DFT results

PET-OMAD-S (machine-learned potential) predicts that Al3PAsSb (P3m1, no. 156) has a volume of 23.9 Å^3/atom.
DFT (LDA) predicts that InBr (Cmcm) has an average electron effective mass of 0.19 m_e.
PW91 predicts that Ni6MoNb (P21/m, no. 11) (2/2 SL) has an E_f of -0.22 eV atom⁻¹.
DFT (LDA) gives a freestanding sheet of ordered GaSe0.5S0.5 (parallel bilayer, Se-on-Ga stacking) (remark: doubtful) a conduction band minimum below the vacuum level of 4.26 eV.
HSE06@PBE predicts that a freestanding sheet of WSeTe (two stacked monolayers, same orientation, tellurium over hollow sites) (remark: doubtful) has a conduction band minimum below the vacuum level of 4.03 eV.
DFT (PBE) predicts that a freestanding sheet of WTe2 has an ionization energy of 4.68 eV.
PET-OMat-S (machine-learned potential) gives ordered In0.5Ga0.5Sb (P-4m2, no. 115) (2/2 SL) a shear modulus (VRH average) of 21.75 GPa, an isotropic Young's modulus in the Voigt–Reuss–Hill (VRH) scheme of 55.08 GPa, an isotropic Poisson ratio (VRH) of 0.266, an empirically predicted hardness HV of 3.284 GPa, a longitudinal sound velocity vl (polycrystalline) of 3.571 km s⁻¹ and a transverse acoustic velocity vT in polycrystalline form of 2.016 km s⁻¹.
DFT (r2SCAN) predicts that Bi4Sn4AuPd (C2, no. 5) (1/1 SL) has an avg. distance from Sn to its 4 NNs of 2.957 Å and an avg. distance from Bi to its 4 NNs of 3.161 Å.
AM05 predicts that Sn2Pd2AuCuAg2 (Pm, no. 6) (2/2 SL) has a volume of 16.7 Å^3/atom.
DFT (LDA) gives a sheet of Pt2SeTe (two layers, parallel, Se over Te) a calculated band gap of 0.00 eV.
PBE+D3(BJ) predicts that ZrSnS2TeSe (P3m1) (2 + 2 superlattice) has a calculated band gap of 0.00 eV.
DFT (PBEsol) predicts that PtNiPdFe (P4/mmm, no. 123) (2/2 SL) has a net magnetization of 1.12 μB/atom.
DFT (PBEsol) gives InTlY2O2Se2 (Pmm2, no. 25) (1/1 SL) (remark: doubtful: it includes the strain energy of another functional's geometry) an E_f of -1.56 eV atom⁻¹.
HSE06@PBE predicts that a freestanding sheet of WS2 (parallel-stacked bilayer, S on top of S) has a conduction band minimum below the vacuum level of 3.52 eV.
DFT (PBEsol) predicts that ordered Hg0.5Mg0.25Zn0.25S (P3m1, no. 156) (2/2 SL) has a mass per unit volume of 5.560 g/cc, a mean nearest-neighbour distance of 2.428 Å, a unit-cell parameter a of 4.019 Å, a cell parameter along the c axis of 26.44 Å, an avg. distance from Zn to its 4 NNs of 2.388 Å and an avg. distance from Mg to its 4 NNs of 2.443 Å.
rVV10 predicts that La2Y2SbBi3 (Pmm2, no. 25) (2/2 SL) (remark: doubtful: it includes the strain energy of another functional's geometry) has an E_f of -1.01 eV atom⁻¹.
PBE+D3(BJ) gives a freestanding sheet of InS (parallel bilayer, S-on-In stacking) an interlayer binding energy Eb of the two sheets of 0.286 J m-2.
revPBE gives cubic TiSrO3 an average electron effective mass of 0.56 m_e. When it is measured, the electron mass is 1.8 mₑ (roughly, a density-of-states mass, at light doping, below 9 K, from the electronic specific heat, on Nb-doped single crystals).
PBE+D3(BJ) gives a freestanding sheet of Sb2Se3 a unit-cell parameter a of 4.005 Å, a mean nearest-neighbour distance of 2.831 Å and a thickness excluding van der Waals radii of 6.894 Å.
PBE+D3(BJ) gives a freestanding sheet of PtSe2 (parallel bilayer, Se-on-Pt stacking) an ionization energy of 5.13 eV.
DFT (PBE) predicts that NbSbTe8 (P4/m, no. 83) (2/2 SL) has an E_f of -0.12 eV atom⁻¹.
DFT (PBE) gives AlInGa2N2As2 (Pc) (2 + 2 superlattice) a density of states N(E) averaged over approximately EF ± 0.4 eV of 0.139 states/eV per atom.
WC gives ZnCdSeTe (Pmm2) (1 + 1 superlattice) a directionally averaged hole effective mass (harmonic mean) of 0.138 m_e.
rev-vdW-DF2 gives a freestanding sheet of MoTe2 a calculated band gap of 1.10 eV.